r²SCAN run on Ru2NiCuAl2 [P4mm], +0.5% uniaxial strain along [100] finished: DOS near EF (about ±0.4 eV) = 0.819 states/eV per atom, total energy per atom referenced to zero strain = 0.118 meV atom⁻¹, σ_uniaxial (tensile > 0) = 0.712 GPa
r²SCAN run on BaZnIn [C2/m, monoclinic] finished: lattice parameter along the a axis = 11.63 angstrom, lattice constant b = 5.035 angstrom, cell length c = 8.360 angstrom, mass per unit volume = 5.968 g/cm^3, mean distance to the closest neighbouring atom = 3.051 angstrom, cell angle beta (conventional cell) = 133.8 °
PBEsol+SOC run on SmZn2Ge2 [I4/mmm, tetragonal], cell parameters taken from SmAg2Ge2 finished: DOS near EF (about ±0.2 eV) = 1.981 states/eV per atom, max. atomic spin moment ms = 5.473 μB, maximum magnitude of the site-projected orbital moment = 1.713 μB
r²SCAN run on Sc4BiSe3 [Cmmm] finished: volume = 22.0 Å³/atom
PET-OMat-S (machine-learned potential) run on wurtzite CdO, uniaxial strain ∥ [11-20]: +2% (remark: without LO-TO splitting) finished: maximum zone-center phonon frequency (no LO-TO splitting) = 417 cm⁻¹; vs experimental value: unstrained CdO (rocksalt, Fm-3m): highest zone-centre phonon 262 cm⁻¹ (infrared measurements)
LDA run on Si4AsN3O2 [Cc, monoclinic], P1-ordered, unlike-pair fraction 31% (remark: doubtful: it includes the strain energy of another functional's geometry) finished: energy relative to the P1 ordering with 54% unlike pairs = -59.92 meV atom⁻¹
rVV10 run on AgMnSi [P4/nmm, tetragonal] finished: calculated band gap = 0.00 eV
GGA-PBEsol run on TaMoO5 [P4/nmm, tetragonal] finished: DOS near EF (about ±0.4 eV) = 0.348 states/eV per atom
HSE run on chalcopyrite-type ZnGeP2, (110) in-plane biaxial strain of -1.5%, no out-of-plane cell relaxation (remark: doubtful) finished: CBM effective mass = 0.33 m0
r²SCAN run on FeCo3Ni3 [I4mm, tetragonal] finished: volume = 10.8 Å³/atom
r2SCAN+SOC run on CrB-type YGe [Cmcm] finished: volume = 22.7 Å³/atom
vdW-DF3-opt1 run on CaMgZn2Se4 [P1, triclinic] (remark: doubtful: it includes the strain energy of another functional's geometry) finished: formation energy per atom = -1.06 eV/atom
v2-sregTM run on TaWO5 [C2/c, monoclinic] finished: DOS near EF (about ±0.4 eV) = 0.384 states/eV per atom
r²SCAN run on Y3Co2Sn3 [C2/m, monoclinic], (001)-plane biaxial strain: -0.75% finished: DOS near EF (about ±0.2 eV) = 0.597 states/eV per atom, total energy per atom referenced to zero strain = 1.443 meV atom⁻¹, mean in-plane stress (negative in compression) = -1.315 GPa
r²SCAN run on Ba3Sr2ZnO6 [C2, monoclinic] finished: formation energy per atom = -2.57 eV/atom
HLE17 run on CsGaTe2 [Ama2, orthorhombic], shear strain of +1.5% between the [100] and [001] directions (remark: doubtful) finished: harmonic mean of the directional hole effective masses = 1.322 m0